Calculated properties

formula	space group	method	cell volume per atom [Å3/atom]	expt.
AsBeLi	P6₃mc	MS-B86bl	13.6	AsBeLi (P4/nmm): volume = 14.57 Å³/atom (diffraction)
GeSi₂W₆	P6̄2m	PET-OMat-S (machine-learned potential)	15.1	-
BaNiO₄Sr₂	C2/c	rigid-ion Morse (force field)	17.0	-
half-Heusler GePtTi	-	PET-MAD-S 1.6+D3(BJ) (machine-learned potential)	17.3	-
Al₂Ba₄Mg₃Zn	Cm	HSE06	34.3	-
As₃In₄N	Amm2	WC	25.0	-
GaAl7N4As4	R3m	HSE06	16.0	-
CdCu₂GeSSeTe₂	Cm	HSE06	25.2	-
Mg2PbSe2S	C2/m	PBEsol	21.9	-
NbPt₂	Immm	HSEsol	15.3	volume = 15.60 Å³/atom (diffraction)
Nb2RuCu	P4/mmm	r2SCAN	15.2	-
Ta₃VW₄	P4/mmm	LAK	16.8	-
AlAs₂In₆P₅	R3m	r2SCAN	25.7	-
AgCuGa₂STe₃	Cm	LDA	25.0	-
Ti2Ni2Si	Immm	PBEsol	13.2	-
Pb3CdS4	R-3m	PET-MAD-S 1.6 (machine-learned potential)	25.0	-